Calculated properties

Sn₂AgYS₄ (P2/m), +1% uniaxial strain along [001] by HSE06 → calculated smallest direct gap 1.376 eV
Be₄CdS₂Se₃ (Imm2), +1.5% uniaxial strain along [010] by r2SCAN+D4 → calculated smallest direct gap 2.715 eV
PdRb₂C₂ (P3̄m1) by rMGGAC → calculated smallest direct gap 1.764 eV; vs lab value: smallest direct gap = 2.77 eV (powder, diffuse reflectance)
ordered MgS₀.₂₅Te₀.₇₅ (Cm), +1% biaxial strain in the (001) plane by PBE0 → calculated smallest direct gap 3.343 eV
BiCuOTe (P4/nmm), +0.75% uniaxial strain along [100] by HSEsol+SOC → calculated smallest direct gap 0.313 eV, energy relative to the unstrained cell 0.353 meV/atom, uniaxial stress, positive in tension 0.794 GPa
ordered Sc₀.₄Ga₀.₆N (Imm2), on the lattice of Sc2Al3N5 by PBEsol → calculated smallest direct gap 2.607 eV
AlSc₂Ga₂N₅ (R3m), at 6 GPa by r2SCAN+D3(BJ)-ATM → calculated smallest direct gap 1.792 eV
B₄P₃Sb (Amm2), +1.5% uniaxial strain along [100] by PBE0 → calculated smallest direct gap 2.026 eV
Au₂SrSiSSe₃ (P1), on the lattice of SrAg2SiSSe3 by HSE06 → calculated smallest direct gap 1.055 eV
TlSbF6 (R-3) by HSE06 → calculated smallest direct gap 6.398 eV, hole mass (harmonic mean over directions) 3.151 m_e, shear modulus (Hill average) 5.09 GPa, Young's modulus (Hill average) 13.09 GPa, elastic constant C11 18.96 GPa, elastic constant C12 7.23 GPa
Ga₃PAs₂ (P3m1), +1.5% uniaxial strain along [0001], other dimensions held by MS2 → calculated smallest direct gap 1.046 eV
BeMg₃Te₄ (P4̄3m) by BLYP → calculated smallest direct gap 2.284 eV